DFT results

crystal; symmetry; system; theory; remark; result; measured
La2AgAl7; P-4m2, no. 115; -; PET-MAD-S 1.6 (machine-learned potential); -; formation energy from the elements -0.44 eV per atom; -
Ag3AsS2Te2; C2, no. 5; -; MACE-MPA-0 (machine-learned potential); -; "GH 7.94 GPa; modulus of elasticity (Hill average) 22.07 GPa; Voigt-Reuss-Hill Poisson ratio ν_VRH 0.390; polycrystalline longitudinal elastic wave velocity vl 2.842 km/s; S-wave velocity of the polycrystalline material 1.208 km/s; Debye temperature from elastic wave velocities 134.9 K"; -
Sc2Ni2Sn; Cmmm, no. 65; -; r2SCAN meta-GGA; -; volume per atom 17.3 Å^3/atom; Sc2Ni2Sn (P4/mbm): volume = 17.00 Å³/atom (diffraction)
MgScCo2Ni2; Imm2, no. 44; -; HSE06 hybrid DFT; -; "density of states within about 0.4 eV of the Fermi energy 0.325 states/eV per atom; spin polarisation in the vicinity of the Fermi level 19.07 %; highest Γ-point phonon frequency of the simulation cell 327.3 cm⁻¹; largest atomic spin magnetic moment 2.032 Bohr magnetons"; -
NaICl2; C2/c, no. 15; -; r2SCAN+D4; -; highest Γ-point phonon frequency of the simulation cell 265.7 cm⁻¹; -
MgAgGaTe3; Cm; -; HSE03; -; bulk elastic modulus 40 GPa; -
TlNaCdSnS4; I-4, no. 82; -; DFT (PBEsol); -; "C13 21.96 GPa; C33 22.86 GPa; C44 10.79 GPa; Voigt-Reuss-Hill Poisson ratio ν_VRH 0.368; polycrystalline longitudinal elastic wave velocity vl 2.908 km/s; S-wave velocity of the polycrystalline material 1.330 km/s"; -
MoPd2Au2; P-3m1, no. 164; -; SevenNet-l3i5 (machine-learned potential); without LO-TO splitting; top zone-centre optical mode 207 cm⁻¹; -
TiNb2CN2; I4/mmm, no. 139; -; DFT (PBEsol); -; formation energy from the elements -1.19 eV per atom; -
AgCuTl2S4; I-42m, no. 121; +3.6% (001) biaxial strain, out-of-plane dimension fixed; r2SCAN meta-GGA; -; computed band gap Eg 0.00 eV; -
YSc2InN; P4/mmm, no. 123; -; DFT-LDA; -; volume per atom 18.1 Å^3/atom; -
tetragonal perovskite BaPbO3; -; -; r2SCAN meta-GGA; -; highest Γ-point phonon frequency of the simulation cell 620.9 cm⁻¹; -
D019 MoIr3; -; -; DFT (PBEsol); -; volume per atom 14.2 Å^3/atom; volume = 14.29 Å³/atom (diffraction)
Hg2PI2; P-1, no. 2; -; r2SCAN+D3(BJ); -; volume per atom 32.8 Å^3/atom; -
Ir5Rh3; P4/mmm, no. 123; -; r2SCAN meta-GGA; -; density of states within about 0.2 eV of the Fermi energy 0.963 states/eV per atom; -
Rh2ZnIn; P4/mmm, no. 123; +2% (110) biaxial strain, out-of-plane dimension fixed; DFT (PBEsol); -; "density of states within about 0.2 eV of the Fermi energy 0.343 states/eV per atom; average Fermi velocity 5.815 10⁵ m/s; strain energy per atom 15.00 meV per atom; ⟨σ∥⟩ (tension positive) 7.733 GPa"; -
Ga3AlSbAs3; P3m1, no. 156; -; DFT (PBEsol); -; bulk elastic modulus 64 GPa; -
Rb2Na2ThO4; C2/m, no. 12; -; SevenNet-l3i5 (machine-learned potential); -; "GH 21.91 GPa; modulus of elasticity (Hill average) 55.26 GPa; Voigt-Reuss-Hill Poisson ratio ν_VRH 0.261; polycrystalline longitudinal elastic wave velocity vl 3.808 km/s; S-wave velocity of the polycrystalline material 2.165 km/s; Debye temperature from elastic wave velocities 262.9 K"; -
Li7O2Cl3; I4/mmm, no. 139; under 1.5 GPa; HSE06 hybrid DFT; -; computed smallest valence-to-conduction band gap at the same k-point 6.844 eV; -
CaNi3Al2; P6/mmm, no. 191; under 4 GPa; DFT (PBEsol); -; volume per atom 14.3 Å^3/atom; -
In5As3SO2; Pmm2, no. 25; under uniaxial strain of -1.6% in the [100] direction; DFT (PBEsol); without LO-TO splitting; top zone-centre optical mode 498 cm⁻¹; -
MoCo5RhGa; Pmmm, no. 47; -; DFT-LDA; doubtful: it includes the strain energy of another functional's geometry; formation energy from the elements -0.12 eV per atom; -
AuPS2; Cm, no. 8; -; PET-MAD-S 1.6+D3(BJ) (machine-learned potential); -; bulk elastic modulus 35 GPa; -
Sn2C; I-4m2, no. 119; -; r2SCAN meta-GGA; -; volume per atom 22.0 Å^3/atom; -